We ran PBEsol on Sr2OS (space group R-3m) and found that its formation energy from the elements is -2.41 eV per atom. We ran PET-OMat-S (machine-learned potential) on Nb4VCr (space group No. 38) and found that its formation energy from the elements is 0.08 eV per atom. When Cd2ZnS3 (space group No. 36) is calculated with GW (G₀W₀@r2SCAN), the calculated direct gap E_g,dir is 2.494 eV. We ran PET-OMAD-S (machine-learned potential) on Cu4TiTe3S (space group No. 8) and found that its cell volume per atom is 21.3 Å^3/atom. When MgLaNi2Ga2 (space group No. 12) is calculated with PBEsol+DMFT, the largest screened d-shell local moment in the paramagnetic phase is 0.056 Bohr magnetons, the largest instantaneous d-shell magnetic moment is 0.967 Bohr magnetons and the effective mass enhancement is 1.149. We ran PET-OMAD-S (machine-learned potential) on Ti2RhPdGa2 (space group No. 187) (remark: without LO-TO splitting) and found that its highest-frequency Γ mode without LO–TO splitting is 296 1/cm. When Cd4HgZnTe6 (space group P3m1) is calculated with B3LYP, the calculated energy gap is 1.10 eV. When CN (space group Pnnm) (-1.5% biaxial strain in the (010) plane) is calculated with HSE06, the calculated energy gap is 5.47 eV. When unstrained TaP (I41md) is measured, the highest zone-centre phonon is 411 cm⁻¹ (single crystal, Raman at room temperature). When TaP (tantalum monophosphide) (space group No. 109) (uniaxially strained by -1.6% along [110]) is calculated with r²SCAN (remark: without LO-TO splitting), the highest-frequency Γ mode without LO–TO splitting is 413 1/cm. When GaNbO4 (gallium orthoniobate) (space group No. 216) is calculated with PBEsol, the bulk modulus B is 91 GPa. We ran MS-PBEl on Mg2YAs2 (space group No. 164) and found that its cell volume per atom is 22.6 Å^3/atom. We ran optPBE-vdW on Ca2PtAuP2 (space group No. 187) and found that its N(E) within ~0.2 eV of E_F is 0.315 states/eV per atom, its polycrystalline shear modulus in the Voigt-Reuss-Hill approximation is 33.85 GPa, its VRH-averaged elastic modulus E is 88.89 GPa, its C11 is 166.0 GPa, its C12 is 99.11 GPa and its C13 is 35.47 GPa.